| Crystal | Space group | System | lab value | Method | Remark | Result |
|---|---|---|---|---|---|---|
| tetragonal AgAlTiTe₄ | No. 82 | - | - | MACE-MPA-0 (machine-learned potential) | without LO-TO splitting | maximum zone-center phonon frequency (no LO-TO splitting) 250 cm-1 |
| AgNCO | P21/m | at 3 GPa | AgNCO (P21/m) at ambient pressure: volume 14.89 Å³/atom (diffraction) | r2SCAN+D3(BJ) | - | volume 12.9 Å³ per atom |
| rhombohedral VPt₂S₆ | No. 148 | FM state | - | PBEsol+SOC | - | theoretical band gap Eg 0.00 eV |
| tetragonal CsRb₂MnO₄ | No. 121 | under 1.5 GPa | - | ωB97X | - | largest atomic spin magnetic moment 1.732 Bohr magnetons |